- Hf2SiGeO8 in I-4m2: MS1 volume per atom 11.2 Å3/atom
- PbOsTaLi in F-43m, cubic: PET-OMat-S (machine-learned potential) volume per atom 16.8 Å3/atom
- Na2Ba2BiSb in P-4m2: DFT (r2SCAN) volume per atom 42.4 Å3/atom
- SnPb3S4 in P4/mmm, tetragonal: vdW-DF3-opt1 volume per atom 25.4 Å3/atom
- TiSiTaC3 in Imm2, orthorhombic: DFT (r2SCAN) volume per atom 10.0 Å3/atom
- Zn2Cd4Se5Te in P3m1, trigonal: PET-OMat-S (machine-learned potential) volume per atom 28.8 Å3/atom
- Hg2SSe in P-4m2: vdW-DF2 volume per atom 32.0 Å3/atom
- Mg3Sn3S2Se4 in P-3m1: DFT (PBEsol) volume per atom 22.3 Å3/atom
- AlPS2Se2 in C2, monoclinic: TM volume per atom 23.6 Å3/atom
- famatinite (Cu3SbS4), +0.8% biaxial strain in the (100) plane: r2SCAN+SOC volume per atom 19.5 Å3/atom; vs observed: unstrained Cu3SbS4 (I-42m): volume = 19.49 Å³/atom (diffraction)
- Mg6Te5S in Pm, monoclinic: DFT (r2SCAN) volume per atom 31.7 Å3/atom
- GaBNAs in P-6m2, at 1 GPa: r2SCAN+D3(BJ) volume per atom 15.5 Å3/atom